Computed values

[DFT-PBEsol] O₆RuSnSr₂ (space group No. 87): a-axis lattice constant = 5.581 angstrom, c lattice constant = 8.111 angstrom, theoretical density = 6.454 g/cm3, average nearest-neighbor distance ⟨d_NN⟩ = 2.105 angstrom
[DFT-PBEsol] InGaScAlO6 (space group R3), -0.5% uniaxial strain along [0001]: a-axis lattice constant = 5.175 angstrom, c lattice constant = 13.68 angstrom, theoretical density = 5.534 g/cm3, average nearest-neighbor distance ⟨d_NN⟩ = 1.964 angstrom, minimum first-shell coordination distance d_min of Ga = 1.964 angstrom, longest Ga–X distance (X = first-shell neighbor) = 2.110 angstrom
[DFT-PBE] Ni4Ag3In3 (space group P2/m), +0.75% biaxial strain in the (100) plane: a-axis lattice constant = 5.276 angstrom, b-axis length = 4.430 angstrom, c lattice constant = 7.496 angstrom, theoretical density = 8.557 g/cm3, average nearest-neighbor distance ⟨d_NN⟩ = 2.608 angstrom, minimum first-shell coordination distance d_min of Ni = 2.584 angstrom
[DFT-PBEsol] MoP (space group P-6m2), at 5 GPa: a-axis lattice constant = 3.182 angstrom, c lattice constant = 3.161 angstrom, theoretical density = 7.605 g/cm3, average nearest-neighbor distance ⟨d_NN⟩ = 2.423 angstrom, minimum first-shell coordination distance d_min of Mo = 2.423 angstrom, longest Mo–X distance (X = first-shell neighbor) = 2.423 angstrom; vs measured: MoP (WC type, P-6m2) at ambient pressure: a = 3.23, c = 3.2 Å; MoP (hexagonal, P-6m2) at ambient pressure: density = 7.34 g/cm³ (298 K)
[DFT-r2SCAN] CPbSeSi (space group No. 160), at 2 GPa: a-axis lattice constant = 3.621 angstrom, c lattice constant = 23.97 angstrom, theoretical density = 5.972 g/cm3, average nearest-neighbor distance ⟨d_NN⟩ = 2.056 angstrom
[DFT-r2SCAN] Co₄GeNi (space group No. 187), at 5 GPa: a-axis lattice constant = 3.957 angstrom, c lattice constant = 4.872 angstrom, theoretical density = 9.224 g/cm3, average nearest-neighbor distance ⟨d_NN⟩ = 2.309 angstrom, minimum first-shell coordination distance d_min of Co = 2.285 angstrom, longest Co–X distance (X = first-shell neighbor) = 2.608 angstrom
[DFT-PBE] GeO₇Sc₂Si (space group No. 8), biaxially strained by +2.4% in the (010) plane: a-axis lattice constant = 6.721 angstrom, b-axis length = 8.474 angstrom, c lattice constant = 4.979 angstrom, theoretical density = 3.634 g/cm3, average nearest-neighbor distance ⟨d_NN⟩ = 1.773 angstrom, minimum first-shell coordination distance d_min of Si = 1.633 angstrom
[DFT-PBEsol] GeMg₂O₂Se₂ (space group No. 8), uniaxial strain ε = -1.5% along [010]: a-axis lattice constant = 10.86 angstrom, b-axis length = 9.072 angstrom, c lattice constant = 5.614 angstrom, theoretical density = 3.739 g/cm3, average nearest-neighbor distance ⟨d_NN⟩ = 1.999 angstrom, minimum first-shell coordination distance d_min of Mg = 1.901 angstrom
[DFT-PBE] AsPSnZn (space group No. 24), biaxially strained by -3% in the (001) plane: a-axis lattice constant = 5.626 angstrom, b-axis length = 5.655 angstrom, c lattice constant = 12.03 angstrom, theoretical density = 5.035 g/cm3, average nearest-neighbor distance ⟨d_NN⟩ = 2.440 angstrom, minimum first-shell coordination distance d_min of Zn = 2.371 angstrom
[DFT-PBE] BaO₆PbZr₂ (space group No. 25): a-axis lattice constant = 4.217 angstrom, b-axis length = 8.425 angstrom, c lattice constant = 4.256 angstrom, theoretical density = 6.841 g/cm3, average nearest-neighbor distance ⟨d_NN⟩ = 2.202 angstrom
[DFT-PBE] GaAlAsSb (space group P3m1): a-axis lattice constant = 4.210 angstrom, c lattice constant = 6.950 angstrom, theoretical density = 4.566 g/cm3, average nearest-neighbor distance ⟨d_NN⟩ = 2.545 angstrom, minimum first-shell coordination distance d_min of Sb = 2.626 angstrom, longest Sb–X distance (X = first-shell neighbor) = 2.703 angstrom
[DFT-PBE] KSScTe (space group No. 160), uniaxial strain ε = -1.5% along [11-20]: a-axis lattice constant = 4.051 angstrom, c lattice constant = 23.52 angstrom, theoretical density = 3.667 g/cm3, average nearest-neighbor distance ⟨d_NN⟩ = 2.857 angstrom, minimum first-shell coordination distance d_min of S = 2.654 angstrom, longest S–X distance (X = first-shell neighbor) = 2.682 angstrom
[DFT-PBEsol] Mg₄O₇Te (space group No. 216): a-axis lattice constant = 8.600 angstrom, theoretical density = 3.518 g/cm3, average nearest-neighbor distance ⟨d_NN⟩ = 1.915 angstrom, minimum first-shell coordination distance d_min of Te = 1.972 angstrom, longest Te–X distance (X = first-shell neighbor) = 1.972 angstrom
[DFT (LDA)] WIrO4 (space group Cmmm), -2.4% uniaxial strain along [010]: a-axis lattice constant = 6.444 angstrom, b-axis length = 6.469 angstrom, c lattice constant = 3.048 angstrom, theoretical density = 11.50 g/cm3, average nearest-neighbor distance ⟨d_NN⟩ = 1.941 angstrom, minimum first-shell coordination distance d_min of Ir = 1.958 angstrom
[DFT-r2SCAN] GePt₂ (space group No. 194), at 20 GPa: a-axis lattice constant = 4.223 angstrom, theoretical density = 18.04 g/cm3, average nearest-neighbor distance ⟨d_NN⟩ = 2.545 angstrom, mean distance between the germanium site and the 3 closest atoms = 2.438 angstrom
[PBE+U] SrCr4O8 (space group R-3m): a-axis lattice constant = 5.921 angstrom, c lattice constant = 17.86 angstrom
[rev-vdW-DF2] As₂Ge₂Te₅ (space group No. 164): a-axis lattice constant = 4.149 angstrom, c lattice constant = 16.68 angstrom, theoretical density = 6.231 g/cm3, average nearest-neighbor distance ⟨d_NN⟩ = 2.915 angstrom, minimum first-shell coordination distance d_min of Ge = 2.957 angstrom, longest Ge–X distance (X = first-shell neighbor) = 2.983 angstrom; vs measured: a = 4.084, c = 17.01 Å (trigonal), density = 6.3 g/cm³ (trigonal, X-ray density)
[DFT-PBEsol] GaO₃Sc (space group No. 161): a-axis lattice constant = 5.174 angstrom, c lattice constant = 13.74 angstrom, theoretical density = 5.089 g/cm3, average nearest-neighbor distance ⟨d_NN⟩ = 1.960 angstrom, minimum first-shell coordination distance d_min of Ga = 1.935 angstrom, longest Ga–X distance (X = first-shell neighbor) = 2.107 angstrom
[DFT-PBEsol] ordered In₀.₁₂₅Ga₀.₅Al₀.₃₇₅Sb (space group No. 160), at 4 GPa: a-axis lattice constant = 4.279 angstrom, c lattice constant = 83.77 angstrom, theoretical density = 5.434 g/cm3, average nearest-neighbor distance ⟨d_NN⟩ = 2.606 angstrom, minimum first-shell coordination distance d_min of Al = 2.612 angstrom, longest Al–X distance (X = first-shell neighbor) = 2.617 angstrom
[PBE+D3(BJ)] S₄Se₄W₃Zr (space group No. 187), biaxially strained by -2.4% in the (0001) plane: a-axis lattice constant = 3.199 angstrom, c lattice constant = 25.33 angstrom, theoretical density = 8.037 g/cm3, average nearest-neighbor distance ⟨d_NN⟩ = 2.502 angstrom, minimum first-shell coordination distance d_min of W = 2.416 angstrom, longest W–X distance (X = first-shell neighbor) = 2.522 angstrom
[DFT-PBEsol] ordered W₀.₅Mo₀.₅Se₀.₅Te₁.₅, 2D slab: a-axis lattice constant = 3.430 angstrom, b-axis length = 5.939 angstrom, average nearest-neighbor distance ⟨d_NN⟩ = 2.613 angstrom, thickness excluding van der Waals radii = 3.681 angstrom
[DFT-PBEsol] Ge₂N₄Si (space group No. 9), biaxially strained by +0.75% in the (001) plane: a-axis lattice constant = 6.779 angstrom, b-axis length = 9.519 angstrom, c lattice constant = 5.783 angstrom, theoretical density = 5.031 g/cm3, average nearest-neighbor distance ⟨d_NN⟩ = 1.786 angstrom, minimum first-shell coordination distance d_min of N = 1.751 angstrom
[DFT-r2SCAN] Ge7Se6Te (space group C2/m), at 3 GPa: a-axis lattice constant = 17.22 angstrom, b-axis length = 3.953 angstrom, c lattice constant = 9.657 angstrom, theoretical density = 6.045 g/cm3, average nearest-neighbor distance ⟨d_NN⟩ = 2.756 angstrom, relative volume variation = -4.625 %
[DFT-r2SCAN] ZrMn4Al8 (space group I4/mmm), at 6 GPa: a-axis lattice constant = 8.537 angstrom, c lattice constant = 4.784 angstrom, theoretical density = 5.018 g/cm3, average nearest-neighbor distance ⟨d_NN⟩ = 2.510 angstrom, minimum first-shell coordination distance d_min of Zr = 2.919 angstrom, longest Zr–X distance (X = first-shell neighbor) = 3.247 angstrom
[DFT-PBEsol] As₂Sc₂Se₂Zr (space group No. 47), biaxially strained by +1.5% in the (010) plane: a-axis lattice constant = 5.415 angstrom, b-axis length = 5.331 angstrom, c lattice constant = 5.446 angstrom, theoretical density = 5.164 g/cm3, average nearest-neighbor distance ⟨d_NN⟩ = 2.672 angstrom, minimum first-shell coordination distance d_min of Se = 2.666 angstrom
[DFT-PBEsol] Al₃AsNP (space group No. 156): a-axis lattice constant = 3.654 angstrom, c lattice constant = 9.093 angstrom, theoretical density = 3.172 g/cm3
[DFT-PBE] perovskite O₃ScY: a-axis lattice constant = 5.741 angstrom, b-axis length = 7.994 angstrom, c lattice constant = 5.454 angstrom, theoretical density = 4.826 g/cm3, average nearest-neighbor distance ⟨d_NN⟩ = 2.131 angstrom, minimum first-shell coordination distance d_min of O = 2.092 angstrom; vs measured: density = 4.931 g/cm³ (perovskite, from unit-cell volume)
[DFT-r2SCAN] O₆Sn₂TaTi (space group No. 25), biaxially strained by -1% in the (001) plane: a-axis lattice constant = 3.936 angstrom, b-axis length = 7.944 angstrom, c lattice constant = 4.179 angstrom, theoretical density = 7.144 g/cm3, average nearest-neighbor distance ⟨d_NN⟩ = 1.984 angstrom, minimum first-shell coordination distance d_min of Ta = 1.837 angstrom
[DFT (LDA)] Cu₄InY (space group No. 216): a-axis lattice constant = 7.050 angstrom, theoretical density = 8.679 g/cm3, average nearest-neighbor distance ⟨d_NN⟩ = 2.630 angstrom
[DFT-PBE] ordered Mg₀.₅Cd₀.₂₅Zn₀.₂₅O (space group No. 6): a-axis lattice constant = 5.399 angstrom, b-axis length = 3.360 angstrom, c lattice constant = 5.893 angstrom, theoretical density = 4.511 g/cm3, average nearest-neighbor distance ⟨d_NN⟩ = 2.019 angstrom, β (conventional cell) = 90.35 deg
[DFT-PBEsol] Fe₇O₈ (space group No. 166): a-axis lattice constant = 5.843 angstrom, c lattice constant = 14.97 angstrom, theoretical density = 5.839 g/cm3, average nearest-neighbor distance ⟨d_NN⟩ = 2.067 angstrom, minimum first-shell coordination distance d_min of Fe = 2.042 angstrom, longest Fe–X distance (X = first-shell neighbor) = 2.112 angstrom
[PBE+U] BaV3O8 (space group P21/m): a-axis lattice constant = 7.609 angstrom, b-axis length = 5.634 angstrom, c lattice constant = 8.368 angstrom, β (conventional cell) = 107.8 deg; vs measured: a = 7.432, b = 5.549, c = 8.2 Å (monoclinic, powder XRD, on the paper's own axes)